DFT results

[r²SCAN+U+rVV10] Na2Mn(SO4)2 (C2/c), (111) surface: surface energy σ = 0.51 J/m²
[r²SCAN] Si(CN2)2 (Pn-3m, cubic), (100) facet (remark: a learned potential puts a cut that couldn't be used 0.38 J/m² lower): electron affinity E_ea calculated with a semilocal XC functional = 2.88 eV, semi-local DFT ionization potential (IP) = 7.70 eV
[r²SCAN] Ru2Ir (Cmcm, orthorhombic), (130) facet: vacuum work function = 5.01 eV
[r²SCAN] Ca6MoO8 (Fm-3m, cubic), neutral oxygen vacancy (VO): change in total supercell magnetisation on introducing a vacancy = 2 μB
[r²SCAN+U+rVV10] Ba2CuScO4 (P4/mmm): calculated E_g = 2.62 eV
[r²SCAN+rVV10] Lu3Ir (Pnma, orthorhombic): bulk elastic modulus = 78 GPa
[r²SCAN+U] Sr16Ni15IrO48 (P-1, triclinic), (011) facet: surface energy σ = 1.07 J/m²
[HSE06] Hg2Mo2O7 (P2/c, monoclinic): calculated E_g (direct) = 3.37 eV
[r²SCAN] Nb3As (Pm-3n, cubic): volume = 16.8 Å³ per atom [expt.: Nb3As (P42/n): volume = 17.22 Å³/atom (diffraction)]
[r²SCAN+rVV10] Ti3GeC2 MAX phase: density = 5.45 g cm⁻³, energy relative to competing phases = -9 meV per atom, cohesive energy per atom = 6.69 eV per atom, density of states at the Fermi energy = 0.32 per eV per atom [expt.: density = 5.6 g/cm³ (312 MAX phase)]
[r²SCAN+rVV10] ordered Mg0.25Cd0.25Zn0.5Te (I-4, tetragonal), (102) facet: surface energy σ = 0.42 J/m²
[r²SCAN+rVV10] CsCuHfTe3 (Cmcm): shear modulus = 20 GPa, Young's modulus E = 49 GPa
[r²SCAN] Zr3Ti2Al3 (P63/mcm), (21-31) surface: vacuum work function = 3.98 eV
[RPBE] PrPdSn (Pnma, orthorhombic), (101) facet (remark: on (101), next to Pr and Sn): dissociation barrier of adsorbed N2 (RPBE) = 2.48 eV, activation barrier E_a for dissociating gaseous N2 on the surface, calculated with the RPBE functional = 2.31 eV, DFT-RPBE energy of side-by-side N2 dissociation products = 1.84 eV, RPBE transition-state energy for N2 dissociation = 2.306 eV
[r²SCAN] SrGdRh4 (F-43m, cubic), (110) facet: surface energy σ = 1.58 J/m²
[HSE06] TlLaTe4 (P4/nbm): calculated E_g (direct) = 1.74 eV, bandgap calculated with spin–orbit coupling (SOC) = 0.73 eV